Calculated properties

Cd5Te4Se [P3m1, #156]; r2SCAN+rVV10; modulus of rigidity: 13 GPa; tensile modulus: 36 GPa
La4Ga6O15 [Ima2]; r2SCAN meta-GGA; total magnetic moment per atom: 0.00 μ_B/atom
Mg15ZnNb32O96 [C2, #5]; r2SCAN meta-GGA; ΔH_f: -2.97 eV/atom
Ca4Mg3 [I4/mmm, #139], (001) surface plane; r2SCAN meta-GGA; surface energy per unit area: 0.48 J/m^2
AuO [C2/m, #12]; r2SCAN meta-GGA; ΔH_f: -0.07 eV/atom
PrH2I [R-3m, #166]; HSE06 hybrid DFT (remark: 4f levels left out); calculated minimum direct band gap: 2.69 eV; calculated SOC-corrected band gap: 2.40 eV
Hf2NiGa3 [Cm, #8], (20-1) surface plane; RPBE; DFT-RPBE adsorption energy E_ad of molecularly adsorbed H2: -0.21 eV
Lu2Ni2Al [Immm]; r2SCAN meta-GGA; modulus of rigidity: 46 GPa; tensile modulus: 121 GPa
SrPb15Tm8Sb8O48 [P1], no spin; r2SCANh; ΔH_f: -2.15 eV/atom
Zr6C5 [C2/m, #12]; r2SCAN meta-GGA; density: 6.42 g/cm^3; cohesive energy of the solid: 7.49 eV/atom; electronic DOS g(E_F): 0.324 per eV per atom
La5HgTe4 [I4/m, #87]; r2SCAN+rVV10; density: 6.94 g/cm^3; decomposition energy ΔE_d (compound minus competing phases): -8 meV atom⁻¹; cohesive energy of the solid: 4.79 eV/atom; electronic DOS g(E_F): 0.51 per eV per atom
Fe5Ir3 [Cmmm, #65], (001) surface plane; r2SCAN meta-GGA; E_ad of O using r²SCAN: -0.83 eV; E_ad of N using r²SCAN: -0.68 eV; E_ads(N) − E_ads(O) (r2SCAN): 0.151 eV
SnGeS3 [P21/c, #14], (110) surface plane; r2SCAN+rVV10; surface energy per unit area: 0.23 J/m^2
Gd12Ta3NbO28 [C2/m]; HSE06 hybrid DFT; calculated band gap E_g: 4.51 eV
NiO [Fm-3m, #225]; r2SCAN meta-GGA; density: 6.88 g/cm^3; decomposition energy ΔE_d (compound minus competing phases): -60 meV atom⁻¹; cohesive energy of the solid: 4.91 eV/atom; vs experiment: density = 6.8 g/cm³ (crystallised), cohesive energy = 915 kJ/mol (heats of formation)
KGaTe2 [I-42d, #122]; HSE06 hybrid DFT; calculated minimum direct band gap: 2.13 eV; calculated SOC-corrected band gap: 1.99 eV
Zr5Sn2C3 [R-3m], (01-15) surface; DFT (PBEsol); surface energy per unit area: 1.98 J/m^2
CaSnF6 [R-3, #148]; r2SCAN meta-GGA; modulus of rigidity: 13 GPa; tensile modulus: 24 GPa
BaNi2(AsO4)2 [R-3, #148]; r2SCAN+U+rVV10; maximum local magnetic moment: 1.71 μ_B; magnetisation μ_0M: 0.00 T; E(lowest non-FM order) − E(FM): -4 meV per magnetic atom; vs experiment: ordered moment = 2 μB (for Ni, 4.2 K, neutron diffraction)
SrCaGe [P4/nmm, #129], (100) surface plane; r2SCAN meta-GGA; surface energy per unit area: 0.62 J/m^2
β-ZrSi [Cmcm, #63], (111) surface plane, sites: 1; RPA, on RPBE's structures; RPA adsorption energy of H: -0.24 eV
Cu2ZnSnSe4 [I-42m], (001) surface; r2SCAN meta-GGA; surface energy per unit area: 0.33 J/m^2
Ta3SiC [Cmcm, #63], (150) surface plane; r2SCAN meta-GGA; workfunction: 4.14 eV
ScNiGa [Pnma, #62]; r2SCAN meta-GGA; density: 6.18 g/cm^3; decomposition energy ΔE_d (compound minus competing phases): -27 meV atom⁻¹; cohesive energy of the solid: 4.52 eV/atom; electronic DOS g(E_F): 0.59 per eV per atom